Calculated properties

rSCAN gives FeAg in P4/mmm, no. 123 a density of states within about 0.2 eV of the Fermi level of 0.603 states/eV per atom, a mean Fermi velocity of 5.416 10⁵ m/s, a spin polarisation near the Fermi level of -54.99 % and a largest spin moment on one atom of 3.102 μB. DFT-r2SCAN predicts that beta-pyrochlore CsOs2O6 (under 9 GPa pressure) has a lattice constant a of 9.969 Å, a density of 8.171 g/cm³, a mean distance to the nearest neighbour of 2.016 Å, a shortest distance from Os to its first shell of neighbours of 1.884 Å, a longest distance from Os to its first shell of neighbours of 1.884 Å and a change in volume of -5.272 %. In the lab, CsOs2O6 (β-pyrochlore, Fd-3m) at ambient pressure shows a = 10.149 Å. rigid-ion Morse (force field) gives Mg3Zn4O7 in R3m, no. 160 a volume of 11.8 Å³ per atom. DFT-PBEsol predicts that ScInN2 in P4/mmm, no. 123 (+1.5% [001] uniaxial strain, lateral dimensions fixed) has a mean distance to the nearest neighbour of 2.272 Å, a shortest distance from In to its first shell of neighbours of 2.272 Å and a longest distance from In to its first shell of neighbours of 2.335 Å. DFT-r2SCAN gives Al3PAs2 in Cm (remark: doubtful: it includes the strain energy of another functional's geometry) a formation energy of -0.67 eV per atom. SevenNet-0 (machine-learned potential) gives Zr4RuPt3Si4 in Pm, no. 6 (remark: without LO-TO splitting) a highest zone-center phonon of 337 cm⁻¹. GW (G₀W₀@PBE) predicts that HgMg3S2Se2 in P3m1 (-3% biaxial strain in the (11-20) plane) has a calculated smallest direct gap of 1.850 eV. DFT-PBEsol predicts that FeCoPt2 in Cmmm, no. 65 has a volume of 13.2 Å³ per atom. PET-MAD-S 1.6 (machine-learned potential) predicts that rock-salt InAs in Fm-3m (+0.8% uniaxial strain along [110]) has a volume of 23.0 Å³ per atom. Measurements on unstrained InAs (F-43m) find a volume of 27.79 Å³/atom (diffraction). optB88-vdW predicts that normal spinel magnesium orthostannate in Fd-3m, no. 227 has a calculated smallest direct gap of 1.767 eV. DFT (LDA) predicts that aluminium nitride has a calculated band gap of 4.22 eV. In the lab, it shows a band gap of 6.2 eV (2H, direct). TPSS gives Al2P3 in C2/m, no. 12 a density of states within about 0.2 eV of the Fermi level of 0.142 states/eV per atom. PET-OMat-S (machine-learned potential) predicts that PtAuPd2Zn4 in Pmmm, no. 47 (remark: without LO-TO splitting) has a highest zone-center phonon of 199 cm⁻¹. DFT (LDA) predicts that Zn2AsBr in R3m (+2.25% shear strain between [0001] and [1-100]) has a calculated band gap of 0.00 eV. PBEsol+D3(BJ) predicts that CuB2I8 in P-3m1 has a density of states within about 0.4 eV of the Fermi level of 0.450 states/eV per atom. DFT-PBEsol predicts that Fe2Co2Ni in R3m has a formation energy of 0.05 eV per atom.